{"formula": "Hf12CoAgBi4", "sg": "P-62m", "xc": "MACE-MPA-0 (machine-learned potential)", "Debye characteristic temperature from elastic data [K]": 223.1}
{"formula": "CrB-type CaSi", "sg": "Cmcm, no. 63", "case": "(001) surface, 7.8-Å-thick slab", "xc": "PBE", "density of states within about 0.2 eV of the Fermi energy [states/eV per atom]": 0.488}
{"formula": "monoclinic Ge2 N4 Si1", "sg": "Cc, no. 9", "case": "neutral Si vacancy, 28-atom simulation cell, with respect to the elemental phases", "xc": "r2SCAN+D3(BJ)", "remark": "doubtful: it includes the strain energy of another functional's geometry", "ΔEf [eV]": 10.3}
{"formula": "monoclinic Al5 Ni3", "sg": "C2/m, no. 12", "case": "Ga replacing Al (next to 7 Al and 5 Ni), 1 in every 20 substituted", "xc": "PBEsol", "cell parameter a [Å]": 9.314, "b [Å]": 5.419, "lattice constant c [Å]": 4.399, "mean distance between the dopant and its 12 nearest neighbours [Å]": 2.645, "relative variation of the volume per atom [%]": -0.027}
{"formula": "orthorhombic As1 In1 Pt2", "sg": "Pmn2₁, no. 31", "case": "(100) surface, 7.4-Å-thick slab", "xc": "r2SCAN+rVV10", "work function φ [eV]": 4.7}
{"formula": "orthorhombic Ga2 Lu1 O6 Y1", "sg": "Imm2, no. 44", "xc": "PBEsol", "calculated widest DOS gap near the Fermi level EF [eV]": 3.719, "calculated ε(lowest unoccupied) − ε(highest occupied) [eV]": 3.719}
{"formula": "trigonal O3 Sc2", "sg": "P3̄m1, no. 164", "case": "(0001) surface, 5.5-Å-thick slab", "xc": "PBE", "surface energy per unit area [J m-2]": 0.4}
{"formula": "beta-Sn3N4", "sg": "P63/m", "case": "(0001) surface, 6.9 Å film", "xc": "HSE06", "ionization potential [eV]": 6.6, "lab value": "Sn3N4 (Fd-3m): ionisation energy 5.9 eV (film)"}